{"compound": "R8 elemental silicon", "measured": "Si (Fd-3m): volume = 20.02 Å³/atom (diffraction)", "method": "DFT-PBE", "V/N [Å³ per atom]": 18}
{"compound": "SnReS2Se2", "space_group": "#156", "system": "external pressure of 1.5 GPa", "method": "WC", "electronic density of states near the Fermi level (within about 0.2 eV) [states/eV per atom]": 0.482}
{"compound": "lead zirconium tin oxide Pb2ZrSnO6", "space_group": "#8", "system": "(001) in-plane biaxial strain of +2.4%", "method": "DFT-PBEsol", "V/N [Å³ per atom]": 15}
{"compound": "gallium aluminum arsenide GaAlAs2", "space_group": "#156", "system": "+4.5% biaxial strain in (0001), no Poisson relaxation", "method": "HSE06@PBE", "calculated Eg (direct) [eV]": 0.862}